DFT results

We ran r2SCAN on anti-La2O3-type Mg3Sb2 (under uniaxial strain of +1% in the [11-20] direction) and found that its cell volume per atom is 26.3 Å³ per atom. Experimentally, unstrained Mg3Sb2 (P-3m1) has a volume of 26.18 Å³/atom (diffraction).
We ran PBEsol on BaAlSiH (P3m1) and found that its cell volume per atom is 20.3 Å³ per atom.
When SnH2 (I4/mmm) is calculated with LDA, the cell volume per atom is 11.8 Å³ per atom.
We ran PBE on Li8Se3S (Pm-3m) and found that its cell volume per atom is 17.5 Å³ per atom.
We ran LDA on Sc2AlN3 (I4/mmm) and found that its cell volume per atom is 10.1 Å³ per atom.
We ran PET-OMAD-S (machine-learned potential) on carobbiite (KF) and found that its cell volume per atom is 18.7 Å³ per atom. In experiments on it, the volume is 19.11 Å³/atom (diffraction).
We ran PET-OMat-S (machine-learned potential) on alpha-Ta2C (P-3m1) and found that its cell volume per atom is 13.9 Å³ per atom. Experimentally, it has a volume of 13.77 Å³/atom (293 K, diffraction).
We ran PBE on AuSn3 (Pm-3m) and found that its cell volume per atom is 25.0 Å³ per atom.
We ran PBE on PdRh3 (Pm-3m) and found that its cell volume per atom is 14.4 Å³ per atom.
We ran PET-OMAD-S (machine-learned potential) on MgCdS2 (P-4m2) (+2% equibiaxial strain in (001)) and found that its cell volume per atom is 23.8 Å³ per atom.
We ran PBEsol on SrC2-I (under uniaxial strain of +1% in the [110] direction) and found that its cell volume per atom is 18.6 Å³ per atom. As measured, unstrained SrC2 (I4/mmm) has a volume of 19.09 Å³/atom (diffraction).
When cubic K3Bi (Fm-3m) is calculated with PBEsol, the cell volume per atom is 39.1 Å³ per atom. Experiment gives K3Bi (P63/mmc) a volume of 45.17 Å³/atom (diffraction).
When fluorite-type PtSn2 (Fm-3m) is calculated with PBE, the cell volume per atom is 23.4 Å³ per atom. As measured, it has a volume of 22.25 Å³/atom (diffraction).
We ran MS2 on GaBP2 (P-4m2) and found that its cell volume per atom is 15.8 Å³ per atom.
When RhPtAgAl3 (P4mm) is calculated with PET-OMat-S (machine-learned potential), the cell volume per atom is 15.0 Å³ per atom.
When TiTaRu2 (P4/mmm) is calculated with LDA, the cell volume per atom is 14.5 Å³ per atom.
When fcc Ag (+1.5% equibiaxial strain in (001)) is calculated with PBEsol, the cell volume per atom is 16.8 Å³ per atom. In the lab, unstrained Ag (Fm-3m) shows a volume of 16.87 Å³/atom (diffraction).
We ran PET-OMAD-S (machine-learned potential) on full-Heusler LuNi2Sn and found that its cell volume per atom is 15.8 Å³ per atom. When it is measured, the volume is 15.97 Å³/atom (diffraction).
We ran PBE+rVV10L on C15 ZrV2 and found that its cell volume per atom is 16.4 Å³ per atom. When ZrV2 (Fd-3m) is measured, the volume is 17.09 Å³/atom (diffraction).
We ran PBEsol on TiMoC (P3m1) and found that its cell volume per atom is 12.3 Å³ per atom.
When AlB2-type YB2 (-1.2% equibiaxial strain in (0001)) is calculated with PBEsol, the cell volume per atom is 11.6 Å³ per atom. Experimentally, unstrained YB2 (P6/mmm) has a volume of 11.98 Å³/atom (diffraction).
When NaZnGe (P4/nmm) is calculated with PET-OMat-S (machine-learned potential), the cell volume per atom is 21.1 Å³ per atom.
When TaNbC2 (P-3m1) is calculated with r2SCAN, the cell volume per atom is 11.8 Å³ per atom.
When rock-salt PbSe (Fm-3m) is calculated with PBE, the cell volume per atom is 30.0 Å³ per atom. Experimentally, it has a volume of 28.45 Å³/atom (120 K, diffraction).